| formula | symmetry | theory | mean atomic volume [A^3/atom] | expt. |
|---|---|---|---|---|
| clathrate-I Ba4Au3Ge20 | - | HSE06+D3 | 22.6 | volume = 23.32 Å³/atom (diffraction) |
| SrMgSnSe4 | Fdd2 | SCAN | 28.8 | volume = 28.47 Å³/atom (293 K, diffraction) |
| tetragonal scheelite BiVO4 | - | r²SCAN0 | 12.5 | BiVO4 (Pbcn): volume = 13.44 Å³/atom (diffraction) |
| YNi2B2C | I4/mmm | r2SCAN meta-GGA | 10.7 | - |
| ThCr2Si2-type BaPd2As2 | I4/mmm | SCAN | 22.1 | - |
| α-BeBr2 | - | HSE06 hybrid DFT | 35.3 | volume = 26.77 Å³/atom (diffraction) |
| Nb2C | Pnma | revPBE+D3 | 13.5 | - |
| skutterudite CoSb3 | - | optB88-vdW | 23.8 | volume = 23.05 Å³/atom (diffraction) |
| half-Heusler LuPtBi | F-43m | r2SCAN meta-GGA | 24.3 | - |
| KCu3S2 | C2/m | BEEF-vdW | 18.9 | volume = 18.23 Å³/atom (diffraction) |
| hexagonal Na3Sb | P63/mmc | r²SCAN+D3 | 28.2 | volume = 29.48 Å³/atom (diffraction) |
| monoclinic TlGaSe2 | C2/c | BEEF-vdW | 30.8 | volume = 28.00 Å³/atom (diffraction) |